Simulation summary

Task: estimate the PBEsol+D3 result for Cs2Sn2Cl3Br3 (P-4m2).
Answer: theoretical E_gap 0.36 eV
In experiments on CsSnCl1.5Br1.5 (alloy, Pm-3m), the band gap is 2.26 eV (diffuse reflectance).

Q: What does rev-vdW-DF2 give for CdCl2-type nickel chloride (at a pressure of 3 GPa)?
A: The theoretical E_gap is 0.71 eV.
As measured, NiCl2 (R-3m) at ambient pressure has a band gap of 4.7 eV.

Task: estimate the DFT-PBE result for Sb2TaOsO8 (I-4, no. 82).
Answer: theoretical E_gap 0.00 eV

Task: estimate the DFT (r2SCAN) result for W5Mo2N7 (P-6m2, no. 187) (at a pressure of 4 GPa).
Answer: theoretical E_gap 0.00 eV

Task: estimate the DFT (LDA) result for Sc2CN (P4/mmm, no. 123).
Answer: theoretical E_gap 0.00 eV

Task: estimate the LDA+SOC result for Mo3ReS8 (Pm, no. 6).
Answer: theoretical E_gap 0.00 eV

Q: What does DFT (r2SCAN) give for GaBN2 (Aem2, no. 39)?
A: The theoretical E_gap is 3.11 eV.

Task: estimate the HSE06@PBE result for an atomically thin sheet of In4Se3S (under an in-plane biaxial strain of +0.8%).
Answer: theoretical E_gap 2.12 eV